Computed values

rhombohedral ordered Mg$_{0.5}$Zn$_{0.5}$O (space group R3m) / DFT (LDA) / lattice parameter a: 3.195 Å / c: 31.16 Å / mass density: 4.400 g/cm^3 / mean nearest-neighbour (NN) spacing: 1.950 Å / shortest Zn nearest-neighbor distance: 1.949 Å
hexagonal MoS$_2$Se$_2$W (space group P$\bar{6}$m2) / DFT-PBEsol / theoretical direct band gap: 0.704 eV; vs experimental value: MoS2Se2W (alloy, P63/mmc): optical gap 1.74 eV (nanostructure, UV-Vis absorbance)
trigonal LaGa$_2$N$_3$ (lanthanum gallium nitride) (space group P$\bar{3}$m1) / PET-OMat-S (machine-learned potential) / ΔH$_f$: -0.27 eV atom⁻¹
cubic Co$_{21}$In$_2$B$_6$ (cobalt indium boride) (space group Fm$\bar{3}$m) / DFT-PBE / cell volume per atom: 10.2 Å³/atom